DFT results

[BLYP] Cu2RhAl3 (Cmmm, orthorhombic): formation energy = -0.5 eV per atom
[WC] CuSc2AsS2 (I-4m2): formation energy = -1.1 eV per atom
[MACE-MPA-0+D3(BJ) (machine-learned potential)] ZrTiSnS6 (Cm, monoclinic): volume = 21 Å³ per atom
[DFT (PBEsol)] Ti2ZrZn3 (P4/mmm, tetragonal), in the Ti2NbZn3 lattice (remark: doubtful): resistivity from phonons at 300 K (in the basal plane) = 16.05 μΩ cm
[LAK] Co2HfGa (P4/mmm), +3% biaxial strain in the (001) plane: net magnetic moment = 0.3 μB per atom [experiment: unstrained Co2HfGa (Fm-3m): saturation moment per atom = 0.15 μB]
[r2SCAN meta-GGA] NiAs-type magnesium telluride (P63/mmc, hexagonal), biaxially strained by +1.5% in the (11-20) plane: volume = 27 Å³ per atom [experiment: unstrained MgTe (P63mc): volume = 33.00 Å³/atom (diffraction)]
[DFT (PBEsol)] Y3Ag2Al (P4/mmm, tetragonal): elastic constant C33 = 101.2 GPa, elastic constant C44 = 42.90 GPa, Drude plasma energy (mean over directions) = 3.169 eV, Drude plasma energy (in the basal plane) = 3.466 eV, Drude plasma energy (along c) = 2.470 eV, resistivity times mean free path, ρλ (mean over directions) = 21.94 10⁻¹⁶ Ω m²
[DFT (PBEsol)] Ca6HfSe2S6 (Fm-3m, cubic): calculated band gap = 2.1 eV
[DFT (PBEsol)] RbTl3In4Se4 (Cm, monoclinic): formation energy = -0.4 eV per atom
[DFT (PBEsol)] trinickel silicide (Ni3Si) (Pm-3m, cubic) (remark: doubtful): resistivity at 300 K = 35 μΩ cm [experiment: resistivity = 90 μΩ cm (295 K, upper end of the range 80–90 quoted in a review's table)]
[DFT (PBEsol)] Li2LaInO4 (I-42m, tetragonal) (remark: doubtful): hole mass (harmonic mean over directions) = 2.990 m_e
[r2SCAN meta-GGA] ordered TaGe0.5Si1.5 (C2, monoclinic): formation energy = -0.3 eV per atom
[HSE12] Sc3GeSe2 (Immm, orthorhombic), -3% uniaxial strain parallel to [100]: volume = 20 Å³ per atom
[HSE06 hybrid DFT] La4Cu2O (I4/mmm): calculated band gap = 0.0 eV
[r2SCAN meta-GGA] BaAu2SiS3Se (P1): calculated smallest direct gap = 1.770 eV
[r2SCAN meta-GGA] MgPb2SnSe3S (Pm, monoclinic): highest zone-centre vibration of the computed cell = 210.9 cm⁻¹, energy of mixing from MgPb2SnS4 and MgPb2SnSe4 in the P2/m structure = 2.627 meV/atom
[r2SCAN meta-GGA] alpha′-digallium trisulfide (Cc, monoclinic), P = 4 GPa: lowest optical phonon at the zone centre (negative if imaginary) = 72.60 cm⁻¹, mean electronic relative permittivity = 5.808, long-wavelength refractive index (mean over directions) = 2.410 [experiment: Ga2S3 (γ, F-43m) at ambient pressure: electronic permittivity = 5.8 (298 K, infrared reflectivity)]
[MS-B86bl] MgGaAl (I4mm, tetragonal): volume = 19 Å³ per atom
[DFT (PBEsol)] VPtAl2 (P4/mmm, tetragonal): bulk modulus = 178 GPa
[rVV10] Al5P2As2Sb (R3m, rhombohedral): calculated band gap = 0.4 eV
[vdW-DF3-opt2] H4SnP2F2 (C2/m) (remark: doubtful: it includes the strain energy of another functional's geometry): formation energy = -0.7 eV per atom
[r²SCAN+rVV10+SOC] HfTi2V6Mn3 (Immm, orthorhombic), biaxially strained by -2.4% in the (001) plane: density of states within about 0.4 eV of the Fermi level = 0.970 states/eV per atom
[HSE06 hybrid DFT] Mg2As2S4BrCl (Cm, monoclinic): transverse speed of sound in a polycrystal = 2.378 km/s, elastic Debye temperature = 275.6 K
[r2SCAN meta-GGA] SrBi2Al2O7 (R32, rhombohedral) (remark: without LO-TO splitting): highest zone-center phonon frequency = 926 cm⁻¹